Calculations on Tl2ZnTe2 [Ibam] with r2SCAN, of the electrons alone, at long wavelengths yield a birefringence of 0.022 and a refractive index of 3.270.
With r2SCAN, we obtain for orthorhombic NbO4Rb3 [Pmn21, #31] a formation energy of -2.34 eV/atom.
Calculations on orthorhombic AgC4N3 [Cmcm, #63] with DD-r2SCANH with spin-orbit coupling yield an excess of the least direct gap over the band gap by DD-r2SCANH of 0.10 eV.
With r2SCAN, of the electrons alone, at long wavelengths, we obtain for rhombohedral F6LiP [R-3, #148] a birefringence of 0.009 and a refractive index of 1.304.
Calculations on tetragonal Li2O4W [I-4, #82] with r2SCAN yield a density of 5.97 g/cm³ and a cohesive energy of 5.57 eV/atom.
Calculations on Na3HO [R-3] with rev-vdW-DF2 yield a volume of 16.5 Å³/atom.
With HSE06, we obtain for monoclinic Cu2K2S4Zr [C2/m, #12] a calculated least direct gap of 0.72 eV.
With r2SCAN+rVV10, we obtain for monoclinic BiCr3S6 [C2/m, #12] a calculated band gap of 0.79 eV.
Calculations on orthorhombic RbSe4Th [Cmmm, #65] with r2SCAN+rVV10 yield a net magnetic moment of 0.00 μB/atom.
With PBEsol, we obtain for cubic CInZr3 [Pm-3m, #221] a net magnetic moment of 0.00 μB/atom.
Calculations on tetragonal Cd2IP [P-42c, #112] with r2SCAN with spin-orbit coupling yield a split-off energy of the valence edge in r2SCAN of 0.265 eV, a spin splitting at the valence edge in r2SCAN of 0.000 meV, a Rashba coefficient of the valence edge in r2SCAN of 0.05 eV Å, a spin splitting at the conduction edge in r2SCAN of 0.000 meV and a Rashba coefficient of the conduction edge in r2SCAN of 0.02 eV Å.
Calculations on Th2MgSi2 [P4/mbm] with PBEsol yield a density of 7.93 g/cm³ and a states at Fermi level of 0.70 per eV per atom.
With r2SCAN+rVV10, we obtain for monoclinic Cu2Hf3Se8Tl2 [C2/m, #12] a lattice thermal conductivity in its worst direction at 300 K by the Boltzmann equation in r2SCAN of 0.44 W/(m K), a share of the lattice thermal conductivity that is tunnelling between modes in r2SCAN with dispersion forces at 300 K of 12 %, a mean width of the phonons, as a share of their frequency, in r2SCAN with dispersion forces at 300 K of 2.9 %, a ratio of the best direction's lattice thermal conductivity to the worst's at 300 K by the Boltzmann equation in r2SCAN of 4.69, a free path beyond which half of the heat is carried at 300 K by the Boltzmann equation in r2SCAN of 11.4 nm and a mean lattice thermal conductivity with one isotope of each element at 300 K by the Boltzmann equation in r2SCAN of 1.19 W/(m K).
With r2SCAN, for the best-conducting or the mean polarisation, we obtain for Sc2Fe3Si5 [P4/mnc] (remark: above a zero of ε1 at 0.60 eV that is too damped to count) an energy of the lowest plasmon for the best-conducting or the mean polarisation of 19.74 eV.
With r2SCAN, Reuss's bound at 300 K, we obtain for Zn2VO3(IO4) [Pc] a Reuss bulk modulus at 300 K by r2SCAN of 72.5 GPa.
As measured, Mg2Si (Fm-3m) has a formation enthalpy of -67 kJ/mol. Calculations on β-Mg2Si with r2SCAN yield a formation energy of -0.20 eV/atom.
With r2SCAN, we obtain for rhombohedral AsLuOZn [R-3m, #166] a net magnetic moment of 0.00 μB/atom.
Calculations on triclinic Ca3LiN4Nb [P-1, #2] with HSE06 yield a calculated least direct gap of 3.29 eV.
Calculations on tetragonal Cd2InLiTe4 [I-42m, #121] with DD-r2SCANH with spin-orbit coupling yield a calculated band gap of 2.07 eV.
With r2SCAN+rVV10, we obtain for Li2FeGaTe4 [P-4m2] (remark: or more) an electron mass in the heaviest direction of 50 mₑ.
Calculations on orthorhombic CdGe4Rb2 [Imm2, #44] with r2SCAN+rVV10 yield a static dielectric constant of 9.7.
Calculations on Zn3WO6 [R-3] with HSE06 yield a formation energy of -1.69 eV/atom.
Measurements on PbBiO2Cl (Cmcm) find a density of 8.24 g/cm³ (perite, X-ray cell). With r2SCAN, we obtain for PbBiO2Cl [Cmcm] a density of 8.14 g/cm³, an energy above competing phases of -68 meV/atom and a cohesive energy of 3.85 eV/atom.
With r2SCAN+rVV10, we obtain for tetragonal BrIPd [I41, #80] a mean electron effective mass of 1.09 m_e.